DFT results

AlInSbBi (Pmm2)
functional: PET-OMAD-S+D3(BJ) (machine-learned potential)
remark: without LO-TO splitting
highest zone-center phonon: 300 cm-1

full-Heusler TaFe2Al (Fm-3m, #225)
functional: DFT-PBEsol
remark: without LO-TO splitting
highest zone-center phonon: 346 cm-1

WMo2Se2Te4 (P3m1, #156), ε_biax = -1% in the (0001) plane
functional: r2SCAN+rVV10
strain normal to the (0001) plane: 0.432 %

MgTi2Zr (P4mm, #99)
functional: PET-MAD-S 1.6 (machine-learned potential)
lowest optical phonon at the zone centre (negative if imaginary): 108.0 cm⁻¹

KLiNb2O6 (R3, #146)
functional: HISS
electron effective mass: 0.89 m_e

Zr4Si2CN (P-3m1, #164)
functional: DFT-HSE06
elastic constant C33: 311.4 GPa
elastic constant C44: 137.2 GPa
Poisson's ratio (Hill average): 0.250
longitudinal speed of sound in a polycrystal: 7.227 km/s
transverse speed of sound in a polycrystal: 4.174 km/s
elastic Debye temperature: 552.1 K

Au2CuIn (I4/mmm, #139)
functional: DFT-HSE06
formation energy: -0.1 eV/atom

Be (P63/mmc)
functional: DFT-HSE06
calculated band gap: 0.0 eV
experiment: band gap 0 eV (a metal, no gap)

ZrNbAs (I4/mmm, #139), ε_biax = +1.6% in the (001) plane
functional: DFT-PBEsol
volume: 18 Å³/atom

1T-palladium diselenide, +2.25% shear, axes [0001] and [1-100]
functional: DFT-r2SCAN
calculated band gap: 0.0 eV
experiment: unstrained PdSe2 (layered pentagonal, Pbca): band gap 0.49 eV (300 K, photoconductor spectral response)

PdCl3F (Cm, #8)
functional: DFT-PBEsol
density of states within about 0.4 eV of the Fermi level: 0.600 states/eV per atom
highest zone-centre vibration of the computed cell: 584.4 cm⁻¹
energy of mixing from PdF4 and PdCl4 in the I41md structure: 4.217 meV/atom

TaTi3Si2Ge2 (Pm, #6)
functional: DFT-PBEsol
resistivity at 300 K: 32 μΩ cm

SrMn2H6 (P6/mmm)
functional: DFT-PBEsol
lowest optical phonon at the zone centre (negative if imaginary): 129.8 cm⁻¹

montroydite (mercury monoxide) (Pnma, #62), ε_biax = +1% in the (001) plane
functional: PBEsol+D3(BJ)
remark: doubtful: it relaxed to a cell whose proportions differ from the given one's by over 8%; without LO-TO splitting
highest zone-center phonon: 466 cm-1

ScNbMoGa (P4mm, #99), ε_biax = -0.5% in the (110) plane
functional: PET-OMat-S (machine-learned potential)
remark: without LO-TO splitting
highest zone-center phonon: 255 cm-1

LiHfPdIn (F-43m)
functional: DFT-HSE06
calculated smallest direct gap: 1.605 eV

silicon(IV) oxide (SiO2) (I-42d, #122)
functional: DFT-PBEsol
highest zone-centre vibration of the computed cell: 1102 cm⁻¹

Mg4ZnSe5 (R3m, #160)
functional: DFT-PBEsol
volume: 25 Å³/atom

K2HfWO6 (Fm-3m, #225)
functional: DFT-r2SCAN
volume: 13 Å³/atom

B19 TiAu martensite, ε_biax = +1% in the (001) plane
functional: DFT-PBEsol
volume: 16 Å³/atom
experiment: unstrained TiAu (Pm-3m): volume 17.23 Å³/atom (diffraction)

BaSrCu2Zn2 (P-3m1)
functional: WC
formation energy: -0.1 eV/atom

MgCuAl (Imma, #74)
functional: DFT-r2SCAN
formation energy: -0.2 eV/atom

ZrNb2Pt (P42/mmc, #131)
functional: DFT-HSE06
remark: doubtful: it includes the strain energy of another functional's geometry
formation energy: -0.5 eV/atom

ZrTiSi (I4/mmm, #139)
functional: rev-vdW-DF2
formation energy: -0.8 eV/atom